Calculated properties

Calculations on TlYGeBr6 (P312) with DFT-r2SCAN yield a minimum optical phonon frequency ω_min at the Γ point (imaginary modes negative) of 18.02 cm^-1, a mean electronic dielectric constant ε∞ of 3.939, a polarization-averaged long-wavelength refractive index of 1.985 and an optical birefringence (extraordinary minus ordinary) of -0.105.

With PET-OMAD-S (machine-learned potential), we obtain for the lithium hafnium rhodium silicide LiHfRhSi (F-43m) a mean atomic volume of 14 Å3/atom.

With DFT-r2SCAN, we obtain for the Ru-Ni-Al compound Ru2NiAl3 (P-3m1) (under biaxial strain of +4.5% in the (0001) plane, other dimensions fixed) a minimum optical phonon frequency ω_min at the Γ point (imaginary modes negative) of 156.7 cm^-1.

Calculations on the sodium lanthanum gold arsenide NaLaAuAs (F-43m) with DFT-PBEsol yield a Voigt-Reuss-Hill Poisson ratio ν_VRH of 0.321, a polycrystalline longitudinal sound velocity of 3.489 km/s, a polycrystalline transverse sound velocity of 1.790 km/s and a θD from the mean sound velocity of 209.2 K.

With LAK, we obtain for the barium tin lead oxide Ba2SnPb3O6 (P1) (remark: doubtful: it includes the strain energy of another functional's geometry) a ΔEf of -2.0 eV/atom.

Calculations on the copper mercury lead sulfide Cu2HgPbS4 (I-42m) with DFT-r2SCAN yield a minimum optical phonon frequency ω_min at the Γ point (imaginary modes negative) of 45.02 cm^-1.

With DFT-PBEsol, we obtain for AgBa2O2Br (R-3m) a mean atomic volume of 26 Å3/atom.

With rSCAN, we obtain for ZrNbTiN3 (P6322) a mean atomic volume of 11 Å3/atom.

With DFT-r2SCAN, we obtain for IGZO (R3m) (uniaxial strain ∥ [0001]: -1%) (remark: without LO-TO splitting) a highest Γ-point phonon frequency of 658 cm^-1.

With HISS+SOC, we obtain for the barium molybdenum oxide Ba3MoO6 (C2/m) (under biaxial strain of +1.5% in the (001) plane, other dimensions fixed) a computed energy band gap of 4.0 eV.

Calculations on Y3Au2In (P4/mmm) with DFT-HSE06 yield an elastic stiffness c33 of 102.1 GPa, an elastic stiffness c44 of 45.24 GPa, a Voigt-Reuss-Hill Poisson ratio ν_VRH of 0.297, a polycrystalline longitudinal sound velocity of 3.749 km/s, a polycrystalline transverse sound velocity of 2.013 km/s and a θD from the mean sound velocity of 230.6 K.

Calculations on the Mn-Cu-In compound MnCu4In (F-43m) with GAM yield an electronic DOS in a window of about ±0.2 eV centered on the Fermi energy of 0.411 states/eV per atom, a spin polarisation of the electronic states near the Fermi level of 9.21 % and a largest on-site spin moment of 4.160 Bohr magnetons. As measured, MnCu4In (P63mc) has an ordered moment of 4.5 μB (for Mn, at 22 K, by neutron diffraction).

Calculations on the scandium tin telluride ScSnTe (P4/nmm) (biaxial ε∥ = -0.5%, (001) plane) with DFT-r2SCAN (remark: without LO-TO splitting) yield a highest Γ-point phonon frequency of 187 cm^-1.

Calculations on the sodium barium lanthanum chloride NaBaLaCl6 (P3) with DFT-PBEsol (remark: without LO-TO splitting) yield a highest Γ-point phonon frequency of 227 cm^-1.

With PET-OMAD-S (machine-learned potential), we obtain for the lead cadmium sulfide PbCd2S3 (Imm2) a ΔEf of -0.5 eV/atom.

Calculations on AlNbO4 (Cmmm) (on the lattice of TiNbO4) with DFT-HSE06 yield a minimum optical phonon frequency ω_min at the Γ point (imaginary modes negative) of -50.38 cm^-1.